Computed values

compound; symmetry; system; theory; remark; result; measured
MoW3S6Se2; Cm, #8; +0.8% uniaxial strain along [001]; PBE+D3(BJ); -; "directionally averaged hole effective mass (harmonic mean) 0.700 m_0; elastic strain energy 0.731 meV atom⁻¹; uniaxial tensile stress (negative in compression) 1.744 GPa"; -
GeYSbS4; I-4m2, #119; -; DFT (PBE); -; calculated VBM–CBM gap 0.25 eV; -
Pb2MnCdO4; P4/mmm, #123; -; DFT (PBE); -; "mass per unit volume 8.119 g cm⁻³; average nearest-neighbour interatomic distance 2.198 Å; unit-cell parameter a 3.789 Å; cell parameter along the c axis 9.199 Å; average nearest-neighbor distance at the 2-coordinate Cd site 2.656 Å"; -
NaKNb2O6; R3, #146; -; AM05; doubtful; average electron effective mass 0.71 m_0; -
YFe3Sn2; P-62m, #189; -; DFT (PBE); -; "unit-cell parameter a 9.461 Å; cell parameter along the c axis 4.217 Å"; -
RbCuO; I4/mmm, #139; -; DFT (PBEsol); -; calculated minimum vertical band gap 1.147 eV; -
ferrite (Fe); -; -3% biaxial strain in the (001) plane; r2SCAN meta-GGA; -; net magnetic moment μ 2.59 μB per atom; unstrained Fe (bcc, Im-3m): saturation moment per atom 2.2 μB
WMoS2Te2; P-6m2; +0.8% biaxial strain in the (0001) plane; rVV10; -; strain perpendicular to the (0001) plane -0.410 %; -